{"compound": "TlVO3 (thallium metavanadate)", "space_group": "Pbcm, no. 57", "method": "r²SCAN+rVV10", "magnetic moment [μB per atom]": 0.00}
{"compound": "Ge4 Mg2 O18 Te1 Zn5", "space_group": "P3, no. 143", "method": "DFT-r2SCAN", "volume [Å³ per atom]": 10.1}
{"compound": "LaCoO3 (lanthanum cobaltite)", "space_group": "R-3c, no. 167", "method": "r²SCAN+U", "volume [Å³ per atom]": 11.2, "expt.": "LaCoO3 (Pm-3m): volume 11.15 Å³/atom (diffraction)"}
{"compound": "Cs2Li7Pt14", "space_group": "P-6", "system": "(0001) surface", "method": "DFT-r2SCAN", "work function [eV]": 1.14}
{"compound": "Cu2 Mo1 Nb1 Ti2(001)", "space_group": "Pmma, no. 51", "method": "DFT-r2SCAN", "surface energy [J/m²]": 2.02}
{"compound": "Hf1 Si3", "space_group": "Cmcm, no. 63", "method": "DFT-PBEsol", "volume [Å³ per atom]": 15.8}
{"compound": "As1 Ca3 N1", "space_group": "Pnma, no. 62", "method": "DFT-HSE06", "computed band gap [eV]": 1.68}
{"compound": "LaLuSb2", "space_group": "R-3m", "system": "(10-14) surface", "method": "r²SCAN+rVV10", "surface energy [J/m²]": 0.72}
{"compound": "As2 K2 Zr1", "space_group": "P-3m1, no. 164", "method": "BEEF-vdW", "volume [Å³ per atom]": 34.5}
{"compound": "Ge1 I1 Mg1 Y1", "space_group": "P3m1, no. 156", "method": "DFT-r2SCAN", "volume [Å³ per atom]": 31.7}
{"compound": "Cu1 Sr1", "space_group": "P6_3/mmc, no. 194", "method": "r²SCAN+rVV10", "formation energy [eV per atom]": -0.05}
{"compound": "orthorhombic arsenic pentoxide", "method": "DFT-r2SCAN", "formation energy [eV per atom]": -1.21, "expt.": "formation enthalpy -924.9 kJ/mol, or -1.369 eV/atom"}
{"compound": "Cd3 Cl16 Hg1 Li8(001)", "space_group": "Pm, no. 6", "system": "same facet, different termination", "method": "r²SCAN+rVV10", "surface energy [J/m²]": 0.24}
{"compound": "Cl2 F2 Hf1", "space_group": "I4/mmm, no. 139", "method": "r²SCAN+rVV10", "formation energy [eV per atom]": -3.05}
{"compound": "Al1 Ge1 Na1(001)", "space_group": "P4/nmm, no. 129", "method": "DFT-r2SCAN", "work function [eV]": 2.07}
{"compound": "Ba1 Cd1 Pt1(101)", "space_group": "Pnma, no. 62", "method": "DFT-r2SCAN", "work function [eV]": 2.21}